When GaSbTe in Pnma (temperature: 600, bands: hse06, carriers: electrons, doping: 19) is calculated with phonons at Γ and the response to a field (r2SCAN), the ε_static as supplied to AMSET is 14.4 and the effective polar optical phonon energy is 22 meV.

When Rb3Na9Bi4 in Pm-3m is calculated with r2SCAN+rVV10, the magnetization M is 0.00 μ_B/atom.

We ran DFT (r2SCAN) on the (211) surface plane of TiTc2Si in Fm-3m and found that its surface energy per unit area is 2.45 J/m2.

We ran Boltzmann equation in PET-MAD, on a structure that the potential relaxed and DFT didn't on Cu2O in Pn-3m (temperature: 300) and found that its mean phonon thermal conductivity κ_ph at 300 K from the Peierls-Boltzmann equation with a learned interatomic potential is 4.17 W/(m K), its highest principal lattice thermal conductivity at 300 K from the Peierls–Boltzmann equation with a machine-learned force field is 4.17 W/(m K), its phonon thermal conductivity κ_ph in the direction where it is lowest, from the Boltzmann equation with an ML potential at 300 K is 4.17 W/(m K), its κ_L anisotropy (max/min) at 300 K from the phonon BTE with an ML potential is 1.00, its average lattice thermal conductivity without isotope scattering at 300 K from the Boltzmann transport equation with a machine-learned interatomic potential is 4.23 W/(m K) and its mean relative phonon linewidth at 300 K (BTE, machine-learning potential) is 3.96 %. In experiments on it, the thermal conductivity is 5.6 W/(m K) (single crystal, 300 K).

We ran r2SCANh on chalcopyrite ZnGeP2 and found that its calculated smallest direct band-gap energy E_g,dir is 2.08 eV, its calculated energy gap including spin-orbit interaction is 1.91 eV, its calculated density is 4.18 g/cm^3 and its energy above the lowest-energy combination of other phases is -43 meV/atom. As measured, ZnGeP2 (I-42d) has a smallest direct gap of 2.34 eV (chalcopyrite, 298 K, at Gamma), a band gap of 2.0 eV (single crystal, absorption edge and electroreflectance) and a density of 4.17 g/cm³ (chalcopyrite).

When La2Ge3Te5Se5 in Pmn2_1 (wavelength: 633, thickness: 10) is calculated with r2SCAN, from the optical spectrum, the Drude plasma frequency is 5.22 eV.

When Y2S3 in P6_3/m is calculated with hybrid DFT (HSE06), the calculated E_g is 2.66 eV. Experimentally, Y2S3 (monoclinic, P21/m) has a band gap of 2.58 eV.

We ran DFT (r2SCAN) on Sr4Bi3SbO12 in P-1 and found that its K_0 is 127 GPa.

When the (100) surface plane of Ni3Pt13 in Amm2 is calculated with DFT (r2SCAN), the surface energy per unit area is 2.01 J/m2.

We ran DFT (r2SCAN) on C1b MnPtSb and found that its absolute reflectance anisotropy between polarizations at 633 nm is 0 points.

When Mg2GeO4 in Fd-3m (temperature: 300) is calculated with DFT (r2SCAN), the phonon thermal conductivity κ_ph in the direction where it is highest, from the Boltzmann equation with r2SCAN at 300 K is 34.37 W/(m K), the direction-averaged phonon thermal conductivity of the isotopically pure crystal at 300 K from the Boltzmann transport equation with r2SCAN is 35.88 W/(m K), the four-phonon contribution to the total scattering rate of heat-carrying phonons at 300 K (BTE, r2SCAN) is 2.5 %, the mean free path above which phonons carry half of the heat at 300 K (Boltzmann transport, r²SCAN) is 118.5 nm, the lattice contribution to the thermal conductivity along a at 300 K (Boltzmann transport, r2SCAN functional) is 34.37 W/(m K) and the b-axis κ_l at T = 300 K obtained by solving the BTE with the r²SCAN functional is 34.37 W/(m K).

When K2PtH4 in P4/mmm is calculated with DFT (r2SCAN), the calculated density is 3.69 g/cm^3, the energy above the lowest-energy combination of other phases is 16 meV/atom and the cohesion energy is 2.86 eV per atom.

When MgNbB4 in P6/mmm (spin-orbit: if heavy) is calculated with r2SCAN with the coupling to phonons, the r2SCAN electronic specific heat coefficient γ, including any spin-orbit correction is 7.06 mJ/(mol K²).

When ZrSn2O6 in P4_2/mnm is calculated with DFT (r2SCAN), the calculated smallest direct band-gap energy E_g,dir is 3.21 eV.

We ran DFT (r2SCAN) on Ag2AuSn5P6 in Cm and found that its calculated density is 6.12 g/cm^3, its energy above the lowest-energy combination of other phases is 33 meV/atom and its cohesion energy is 3.31 eV per atom.

When Sr2Pb in Cmce is calculated with hybrid DFT (HSE06), the calculated E_g is 0.00 eV.